r2SCAN run on Li5Ni3O8 [P2/c, #13] finished: cell volume per atom = 8.0 Å³ per atom
r2SCAN run on YNiSi2 [Immm, #71] finished: calculated density = 5.23 g/cm3, energy relative to the most stable decomposition products = 91 meV/atom, atomisation energy per atom = 5.31 eV/atom, Fermi-level density of states = 0.36 per eV per atom
r2SCAN run on CsThBrCl4 [Pnma, #62] finished: cell volume per atom = 38.4 Å³ per atom
r2SCAN run on CsAgF5 [Cmmm] finished: calculated density = 4.43 g/cm3, energy relative to the most stable decomposition products = 32 meV/atom, atomisation energy per atom = 2.80 eV/atom, Fermi-level density of states = 0.08 per eV per atom
r²SCAN+rVV10 run on Tl2CuBeCl6 [P-1, #2] finished: cell volume per atom = 24.4 Å³ per atom
r2SCAN run on magnesium aluminate [Imma, #74] finished: E_form = -3.21 eV/atom; vs experimental value: MgAl2O4 (Fd-3m): formation enthalpy -2299 kJ/mol, or -3.404 eV/atom (298 K, NIST-JANAF thermochemical tables)
r²SCAN+rVV10 run on K2CuNiCl6 [P21/c] finished: cell volume per atom = 22.0 Å³ per atom
r²SCAN+U run on KTi2F6 [P-1, #2] finished: calculated density = 3.08 g/cm3, energy relative to the most stable decomposition products = 42 meV/atom, Fermi-level density of states = 0.24 per eV per atom
r²SCAN+rVV10 run on Ti2TaTe6 [P-31m] finished: cell volume per atom = 27.4 Å³ per atom
r²SCANh run on K2Ru(NO)(NO2)2Cl3 [P21/m, #11] finished: theoretical smallest direct gap = 3.38 eV, calculated density = 2.55 g/cm3, energy relative to the most stable decomposition products = 51 meV/atom
r2SCAN run on BaRhSn [P213, #198] finished: cell volume per atom = 30.0 Å³ per atom
r²SCAN+U+rVV10 run on Cs3Mn2F9 [Cm, #8] finished: cell volume per atom = 18.1 Å³ per atom
r2SCAN run on Pd3Te2 [Cmcm] finished: shear modulus = 26 GPa, Young's modulus = 72 GPa
PBE run on RbGd2AuO5 [P4/mbm, #127] finished: cell volume per atom = 15.0 Å³ per atom
r2SCAN run on K2FeF5 [C2/m, #12] finished: theoretical smallest direct gap = 2.88 eV
r2SCAN run on KNb4O6 [P4/mmm, #123] finished: net magnetization = 0.00 μB per atom
r²SCAN+rVV10 run on cesium tin iodide [Cmcm, #63] finished: cell volume per atom = 43.6 Å³ per atom; vs experimental value: CsSnI3 (Pnma): volume 43.59 Å³/atom (300 K, diffraction)
r2SCAN run on CsCl-type GdCu finished: maximum local moment m_max = 7.19 μ_B, volume magnetization μ_0M = 0.00 T, abs((N_↑ − N_↓)/(N_↑ + N_↓)) at E_F = 0.0 %, energy of the lowest non-ferromagnetic order relative to the ferromagnetic state = -52 meV per magnetic atom
HSEsol run on MgBeSiC2 [P2/m] finished: theoretical smallest direct gap = 2.87 eV, calculated density = 3.05 g/cm3
a fit to the RPA's screening (on r²SCAN's bands) run on Na2PtH4 [I4/mmm, #139] finished: screening parameter = 1.17 Å⁻¹
DFT (HSE06) run on ZnNiF4 [Cmmm, #65], start: HSE06 finished: HSE06 band gap before the G0W0 quasiparticle correction = 5.72 eV
r2SCAN run on Fe7Rh [P4/mmm, #123] finished: maximum local moment m_max = 2.96 μ_B, volume magnetization μ_0M = 2.40 T, abs((N_↑ − N_↓)/(N_↑ + N_↓)) at E_F = 63 %, energy of the lowest non-ferromagnetic order relative to the ferromagnetic state = 110 meV per magnetic atom
r2SCAN run on CeNH [F-43m] finished: cell volume per atom = 13.3 Å³ per atom
r2SCAN run on K2CuO3 [Cmcm, #63] finished: maximum local moment m_max = 0.65 μ_B, volume magnetization μ_0M = 0.00 T, energy of the lowest non-ferromagnetic order relative to the ferromagnetic state = -42 meV per magnetic atom
HSE06 run on CuBeInS3 [Cc, #9] finished: theoretical bandgap energy = 2.03 eV
r²SCAN+rVV10 run on Li2ScInBr6 [P21, #4] finished: cell volume per atom = 27.5 Å³ per atom
HSE06 run on palladium(II) oxychloride [I41/amd, #141] finished: cell volume per atom = 20.2 Å³ per atom
r2SCAN run on TlAlF4·H2O [P-1, #2] finished: E_form = -2.49 eV/atom
rev-vdW-DF2 run on PI4Br [P-43m, #215] finished: net magnetization = 0.00 μB per atom
PBE run on LiPbF3 [R3c] finished: E_form = -2.57 eV/atom
PBE run on NaMgAs [P4/nmm, #129] finished: E_form = -0.64 eV/atom
PBE run on B1 silver fluoride finished: calculated density = 6.64 g/cm3, energy relative to the most stable decomposition products = -8 meV/atom, atomisation energy per atom = 2.77 eV/atom, Fermi-level density of states = 0.17 per eV per atom; vs experimental value: density 7.076 g/cm³ (rock salt (B1)), cohesive energy 135.5 kcal/mol (NaCl type)